* NbSiC2 (space group P3m1, trigonal): vdW-DF-cx (remark: doubtful: it includes the strain energy of another functional's geometry) energy of formation 0.03 eV/atom
* Ga4TeSe3 (space group Cm): rev-vdW-DF2 mean electron mass 0.10 m_e
* ZrTi7Au2Ag2 (space group I4mm, tetragonal), (001) biaxial strain, ε = +2.25%: vdW-DF-cx density of states within about 0.4 eV of the Fermi level 0.776 states/eV per atom
* AlB2-type CrB2 (space group P6/mmm, hexagonal): GGA-PBEsol lattice constant a 2.956 Å, lattice constant c 2.932 Å, density 5.511 g/cm³, mean distance to the nearest neighbour 1.888 Å; vs observed: a = 2.969 Å (hexagonal), density 5.16 g/cm³ (AlB2 type, X-ray density)
* B4BiAsSb2 (space group Amm2, orthorhombic), (001) biaxial strain, ε = +1.6%: r²SCAN median energy of the optical transitions 4.654 eV, energy relative to the unstrained cell 5.863 meV/atom, mean in-plane stress, positive in tension 3.314 GPa
* MoN (space group P63/mmc, hexagonal), uniaxial strain ε = +2.4% along [1-100]: GGA-PBEsol density of states within about 0.2 eV of the Fermi level 0.389 states/eV per atom, energy relative to the unstrained cell 9.170 meV/atom, uniaxial stress, positive in tension 12.33 GPa
* UNi2Ge2 (space group I4/mmm, tetragonal): r²SCAN (remark: not the ground state; doubtful) energy of formation -0.47 eV/atom
* LaWN3 (space group C2/m, monoclinic): r²SCAN calculated band gap 0.42 eV; vs observed: LaWN3 (R3c): band gap 1.2 eV (powder)
* V3MoC4 (space group I4/mmm, tetragonal): PET-MAD-S 1.6 (machine-learned potential) bulk modulus 246 GPa
* BaCuSO (space group Pmmm, orthorhombic), uniaxial strain ε = -0.75% along [001]: HSE volume 20.1 Å³/atom
* ordered Mg3Ga0.5Al0.5 (space group P4/mmm, tetragonal): GGA-PBEsol bulk modulus 46 GPa
* RbUO3Cl (space group P21/m), +2% uniaxial strain along [100]: SOGGA11-X calculated band gap 6.24 eV